Simulation summary

With r²SCAN+rVV10, we obtain for NaTlInCl6 [P-31c] a sodium electric field gradient (Vzz) of 0.063 ×10²¹ V/m², a sodium electric field gradient (EFG) asymmetry parameter of 0.00, a magnitude of the Na quadrupole coupling constant of 0.158 MHz, a highest NQR transition frequency for Na of 0.079 MHz, a thallium electric field gradient (Vzz) of 5.84 ×10²¹ V/m² and a thallium electric field gradient (EFG) asymmetry parameter of 0.00.
Calculations on TeSe2 [P2_1/c] with r²SCAN+rVV10 yield an E_f of 0.04 eV/atom.
With r²SCAN, we obtain for Cu6TaVSe8 [P-4m2] an effective mass of electrons in the (001) plane of 1.8 mₑ and a me* along c of 1.6 mₑ.
Measurements on BiGaTeO6 (P312) find a band gap of 3.49 eV (298 K, UV-vis diffuse reflectance). Calculations on BiGaTeO6 [P-31c] with HSE06 yield a theoretical band gap of 3.53 eV.
Calculations on C15H12N4O4S [P-1] with r²SCAN+rVV10 shifted to the HSE06 gap yield a refractive index at 589 nm in a direction 22° from the a axis of 1.68, an index of refraction at 589 nm along a principal axis tilted 40° from b of 2.00 and a refractive index at 589 nm at 43° to the c axis of 2.33.
Calculations on Li4MgN3H3 [Imm2] with r²SCAN yield a formation energy relative to the convex hull of 0.0 meV/atom, an atomisation energy per atom of 3.33 eV/atom and a ρ of 1.77 g/cm^3.
Calculations on YO [P-3m1] with r²SCAN+rVV10 yield a rigidity modulus of 38.2 GPa, an elastic modulus of 99.5 GPa, a transverse contraction ratio of 0.30, a ρ of 4.65 g/cm^3, a K of 78.0 GPa and a universal anisotropy index A^U of 1.0.
With HSE06, we obtain for NaTl2VBr6 [R-3] a theoretical smallest direct gap of 2.50 eV and a theoretical electronic band gap Eg with SOC included of 2.34 eV.
Calculations on UNiC2 [P4/nmm] with r²SCAN yield a U 6d orbital occupancy per atom of 2.6, an occupied U 6d band centre relative to EF of -4.15 eV, a U 5f orbital occupancy per atom of 2.8, an occupied U 5f band centre relative to EF of -1.03 eV, a Ni 3d orbital occupancy per atom of 8.7 and an occupied Ni 3d band centre relative to EF of -2.60 eV.
With r²SCAN, we obtain for Hf2Co2Pt2ZnAl [P-4m2] a total magnetic moment per atom of 0.00 μB per atom.
Calculations on K3LaTh2Te6 [C2/m] with r²SCAN+rVV10 yield a mean atomic volume of 36.5 Å³/atom.
Calculations on La2Sn5 [Cmmm] with r²SCAN yield a C11 of 101 GPa, a C12 of 40.5 GPa, a C13 of 42.7 GPa, a C22 of 67.0 GPa, a C23 of 39.0 GPa and a C33 of 96.4 GPa.
Calculations on UIBrF [R3m] with r²SCAN+rVV10 yield a theoretical band gap of 0.99 eV.
With r²SCAN+rVV10, we obtain for RaSr2P2 [P-3m1] an average partial charge on radium by Bader partitioning of 1.37 e, an average partial charge on strontium by Bader partitioning of 1.38 e and an average partial charge on phosphorus by Bader partitioning of -2.06 e.
With r²SCAN+rVV10, we obtain for PtSn(NH3)4Cl6 [Cmce] an effective electron mass in the a direction of 0.67 mₑ, a me* along c of 0.80 mₑ and a me* along b of 6.4 mₑ.
Calculations on MgCu4Sb2 [P4_2/mnm] with r²SCAN yield a mean Bader atomic volume of magnesium of 6.7 Å³, a mean Bader atomic volume of copper of 14.3 Å³ and a mean Bader atomic volume of antimony of 29.4 Å³.
Calculations on Ca2TeO5 [P2_1/c] with r²SCAN yield a mean atomic volume of 13.1 Å³/atom.
Calculations on BaSr2MgI8 [P2/m] with r²SCAN+rVV10 yield a mean Bader atomic volume of barium of 29.7 Å³, a mean Bader atomic volume of strontium of 20.7 Å³, a mean Bader atomic volume of magnesium of 6.8 Å³ and a mean Bader atomic volume of iodine of 55.4 Å³.
Calculations on Ba2PrInSe5 [Cmc2_1] with r²SCAN+rVV10 yield a ratio of bulk to shear moduli (K/G) of 1.82, a longitudinal acoustic velocity of 3.49 km/s, a transverse sound velocity of 1.96 km/s, a vm of 2.18 km/s, a Debye temperature θD of 208 K and a κ_min of 0.42 W m-1 K-1.
Calculations on YFeBN [P4/nmm] with r²SCAN yield a ρλ figure of merit along the worst transport axis of 35.8 ×10⁻¹⁶ Ω m².
With r²SCAN, we obtain for ScZr2Ni3Al3 [Amm2] an E_f of -0.67 eV/atom.
With r²SCAN, we obtain for Ca2GaGeP [P2_1/m] a non-SOC r2SCAN band gap of 0.08 eV.
Calculations on Ti2CrAu [P4/mmm] with r²SCAN yield a plasma energy of 4.57 eV, a Fermi velocity vF (rms) of 3.91 ×10⁵ m/s, a resistivity–mean free path product (ρλ) of 9.94 ×10⁻¹⁶ Ω m², an ωp,min of 4.36 eV, a largest principal plasma frequency of 4.68 eV and a ρλ product along the best axis of 9.75 ×10⁻¹⁶ Ω m².
Calculations on C18H14ClNO2 [P2_1] with r²SCAN+rVV10 yield a valence-band separation Ev1 − Ev2 of 0.00 eV.